{"formula": "ordered Sc₀.₅Al₀.₅N", "sg": "Cm", "case": "Ti replacing Sc (site 3 of 3), 1 in 6", "xc": "r²SCAN", "ΔE_sub [eV]": 1.2}
{"formula": "YSc₂InN₄", "sg": "R3m", "case": "neutral In-on-Y antisite, 32-atom cell, from the pure elements", "xc": "DFT-LDA", "remark": "doubtful: it includes the strain energy of another functional's geometry", "ΔEf [eV]": 4.1}
{"formula": "L12 PtAu₃", "xc": "CHGNet 0.3.0 (machine-learned potential)", "B0 [GPa]": 162}
{"formula": "perovskite CdSnO₃", "case": "(001) slab, 11.0 Å film", "experimental value": "bulk CdSnO3 (Pnma): band gap = 3.0 eV (powder)", "xc": "GGA-PBEsol", "calculated minimum direct band gap [eV]": 0.867}
{"formula": "BiSbRuFeO₆", "sg": "R3", "xc": "SCAN", "magnetic moment per atom [μ_B/atom]": 0.4}
{"formula": "CuSi₂N₃", "sg": "Cmc2₁", "case": "(110) slab, 4.7 Å film", "xc": "GGA-PBEsol", "EA [eV]": 2.8}
{"formula": "ordered In₀.₆Al₀.₄As", "sg": "R3m", "case": "(11-20) slab, 8.4 Å film", "xc": "r2SCAN+rVV10", "EA [eV]": 3.9}
{"formula": "zinc-blende CdSe", "case": "neutral Cd self-interstitial, 32-atom cell, Se-rich", "xc": "GGA-PBEsol", "ΔEf [eV]": 3.2}
{"formula": "GaP", "case": "(110) slab, 7.7 Å film", "experimental value": "surface energy = 1.9 J/m² (zinc-blende, (110) face)", "xc": "PBE+D3(BJ)", "remark": "doubtful: it includes the strain energy of another functional's geometry", "surface formation energy [J/m2]": 1.1}
{"formula": "Pb2SSe", "sg": "R-3m", "case": "(10-10) surface, 6.1 Å film", "xc": "r²SCAN", "valence band maximum below the vacuum level [eV]": 4.4}
{"formula": "PbSbO2Br", "sg": "I4mm", "case": "(100) surface, 7.9 Å film", "xc": "GGA-PBE", "average nearest-neighbor distance [Å]": 2.330, "distance between the top and bottom atomic planes of the slab [Å]": 6.293, "closest atom–atom distance [Å]": 1.969}
{"formula": "SnPb₂SiGe₄", "sg": "Amm2", "xc": "PET-MAD-S 1.6 (machine-learned potential)", "aggregate shear-wave velocity VS [km/s]": 1.977, "θD^el [K]": 215.3}
{"formula": "YInScAlO₆", "sg": "R3", "case": "Zn replacing Al, 1 in 4", "xc": "GGA-PBEsol", "ΔE_sub [eV]": 6.0}
{"formula": "ordered Si₀.₅Ge₀.₅", "sg": "P3m1", "case": "Bi replacing Ge (next to 4 Si), 1 in 16", "xc": "GFN1-xTB (tight binding)", "calculated E_LUMO − E_HOMO [eV]": 0.000}
{"formula": "KLiTaNbO₆", "sg": "R3", "xc": "GGA-PBE", "calculated VBM–CBM gap [eV]": 2.7}
{"formula": "2H-SiC", "case": "B replacing C, 1 in 18", "experimental value": "undoped SiC (2H, P63mc): band gap = 3.33 eV (indirect)", "xc": "GGA-PBEsol", "calculated largest gap near EF [eV]": 1.802, "calculated E_LUMO − E_HOMO [eV]": 0.000}
{"formula": "CoNi₂Si₆", "sg": "Immm", "case": "(001) slab, 11.4 Å film", "xc": "PET-OMat-S (machine-learned potential)", "surface formation energy [J/m2]": 1.3}
{"formula": "WGeSi", "case": "(010) film, about 8 Å thick ({001} on the underlying tetragonal axes)", "xc": "GGA-PBEsol", "workfunction [eV]": 4.4}
{"formula": "KF", "sg": "Fm-3m", "case": "(001) slab, 10.8 Å film", "experimental value": "KF (Fm-3m): ionisation energy = 10.44 eV (photoelectric threshold)", "xc": "TPSS", "valence band maximum below the vacuum level [eV]": 6.0}
{"formula": "ordered AgCl₀.₆I₀.₄", "sg": "Immm", "xc": "GGA-PBEsol", "lattice constant a [Å]": 4.045, "b [Å]": 5.718, "c [Å]": 19.77, "density [g cm⁻³]": 6.533, "average nearest-neighbor distance [Å]": 2.755, "average nearest-neighbor distance around I (CN = 6) [Å]": 2.937}
{"formula": "Ni₃IrSi₄", "sg": "Pm", "xc": "GGA-PBEsol", "formation energy [eV atom⁻¹]": -0.6}
{"formula": "AlInGaPSb₂", "sg": "P2₁", "case": "Si replacing Ga, 1 in 4", "xc": "DFT-LDA", "calculated E_LUMO − E_HOMO [eV]": 0.000}
{"formula": "RuNiAl₂", "sg": "P4/mmm", "xc": "GGA-PBE", "density of electronic states g(E) within roughly 0.2 eV on either side of the Fermi level [states/eV per atom]": 0.348, "mean magnitude of the group velocity on the Fermi surface [10⁵ m/s]": 5.325}
{"formula": "Ti₂NbTa₂C₅", "sg": "Cm", "case": "neutral Ti-on-Ta antisite (site 1 of 2), 30-atom cell, from the pure elements", "xc": "r²SCAN", "remark": "doubtful: it includes the strain energy of another functional's geometry", "ΔEf [eV]": -0.6}